Simulation summary

LiHoO2 (space group I41/amd) / optB86b-vdW / ΔE_f -3.1 eV per atom
Sc2ThS4 (space group P2/m) / r2SCAN meta-GGA / ΔE_f -2.2 eV per atom
Li3In2AlSn3 (space group P3m1) / r2SCAN meta-GGA / V/N 24 Å3/atom
Y2SeS2 (space group Immm) / HSE06 hybrid DFT / calculated VBM–CBM gap 2.8 eV
ScMg2Ni (space group Cmcm) / DFT (PBE) / ΔE_f -0.2 eV per atom
KYO2 (space group R-3m) / r2SCAN meta-GGA / bulk modulus 89 GPa
Ag2CaO4 (space group I41/a) / DFT (PBE) / crystallographic density D_x 5.76 g/cm³ / energy relative to competing phases -55 meV per atom / cohesive energy 3.75 eV per atom
magnesium oxalate (MgC2O4) (space group P21/c) / HSE06 hybrid DFT / calculated smallest direct gap 5.23 eV
barium tungstate (BaWO4) (space group I41/amd) / HSE06 hybrid DFT / ΔE_f -2.7 eV per atom; vs experiment: BaWO4 (I41/a): formation enthalpy = -1703 kJ/mol, or -2.942 eV/atom (298 K)
Sr2Ca3N10 (space group I4/mmm) / r2SCAN meta-GGA / crystallographic density D_x 3.51 g/cm³ / energy relative to competing phases 26 meV per atom / cohesive energy 4.44 eV per atom / density of states at the Fermi energy 0.43 per eV per atom
BaCoO2 (space group C2/c) / r2SCAN meta-GGA / total magnetic moment per atom 0.0 μB/atom
Pd3Bi (space group P4/mmm) / r2SCAN meta-GGA / ΔE_f -0.2 eV per atom
CsBa3PbBi (space group Pmc21) / r2SCAN+rVV10 / V/N 46 Å3/atom
MnFe2SiN4 (space group P2221), element: Fe / r2SCAN, calibrated / ⁵⁷Fe Mössbauer isomer shift δ 0.30 mm/s
cobalt(II) sulfide (CoS) (space group P42/mnm) / r2SCAN meta-GGA / calculated smallest direct gap 0.37 eV
Cs2(OH)Br (space group P21/m) / HSE06 hybrid DFT / calculated VBM–CBM gap 5.0 eV
YZn12 (space group I4/mmm) / DFT (PBE) / V/N 16 Å3/atom; vs experiment: volume = 15.73 Å³/atom (diffraction)
K2HgSnTe4 (space group I-42m) / r2SCAN meta-GGA / V/N 35 Å3/atom
Na3IrH4 (space group I4/mmm) / r2SCAN meta-GGA / crystallographic density D_x 4.64 g/cm³ / energy relative to competing phases 68 meV per atom / cohesive energy 2.78 eV per atom
BiCuSeCl2 (space group Pnma) / r2SCAN+rVV10 / crystallographic density D_x 6.13 g/cm³ / energy relative to competing phases 23 meV per atom / cohesive energy 3.16 eV per atom
copper hydroxyfluoride (Cu(OH)F) (space group Pna21) / PBE0 / total magnetic moment per atom 0.0 μB/atom
Pd2PtCu (space group P4/nmm) / r2SCAN meta-GGA / V/N 14 Å3/atom
calcite-type vanadium borate / r2SCAN+U / crystallographic density D_x 4.05 g/cm³ / energy relative to competing phases -42 meV per atom
ordered VGa2.5Al0.5 (space group P4/mmm) / r2SCAN meta-GGA / crystallographic density D_x 6.93 g/cm³ / energy relative to competing phases 41 meV per atom / cohesive energy 3.60 eV per atom / density of states at the Fermi energy 0.18 per eV per atom